Task: estimate the PBEsol result for half-Heusler YNiBi (No. 216).
Answer: cell volume per atom 22 Å^3/atom

Q: What does PBE give for hexagonal IrPt (No. 187)?
A: The cell volume per atom is 15 Å^3/atom.

Measurements on Li2S (Fm-3m) find a volume of 15.62 Å³/atom (diffraction).
Q: What does PET-MAD-S 1.6 (machine-learned potential) give for antifluorite Li2S (No. 225)?
A: The cell volume per atom is 15 Å^3/atom.

Q: What does GFN1-xTB (tight binding) give for cubic LiAg7 (No. 225)?
A: The cell volume per atom is 18 Å^3/atom.

Measurements on BN (F-43m) at ambient pressure find a volume of 5.91 Å³/atom (diffraction).
Q: What does PBEsol give for BN (F-43m) (at 12 GPa)?
A: The cell volume per atom is 6 Å^3/atom.

In the lab, MoP (P-6m2) shows a volume of 14.35 Å³/atom (diffraction).
Task: estimate the PBE result for hexagonal MoP (No. 187).
Answer: cell volume per atom 15 Å^3/atom

Measurements on PtS (P42/mmc) at ambient pressure find a volume of 18.36 Å³/atom (diffraction).
Q: What does PBEsol give for tetragonal PtS (under 7.5 GPa)?
A: The cell volume per atom is 17 Å^3/atom.

Task: estimate the PBE+D4 result for B3 BeTe ((110)-plane biaxial strain: +2.4%).
Answer: cell volume per atom 23 Å^3/atom

Experimentally, Pt (Fm-3m) has a volume of 15.08 Å³/atom (diffraction).
Q: What does PBE give for Pt (Fm-3m)?
A: The cell volume per atom is 16 Å^3/atom.

In the lab, SrS (Fm-3m) shows a volume of 27.27 Å³/atom (diffraction).
Task: estimate the r2SCAN+D3(BJ) result for rock salt SrS (No. 225).
Answer: cell volume per atom 27 Å^3/atom

Q: What does LDA give for orthorhombic Rb6TeSe2 (No. 71)?
A: The cell volume per atom is 42 Å^3/atom.

When GaAs (F-43m) is measured, the volume is 22.59 Å³/atom (diffraction).
Q: What does LAK give for zinc blende GaAs?
A: The cell volume per atom is 24 Å^3/atom.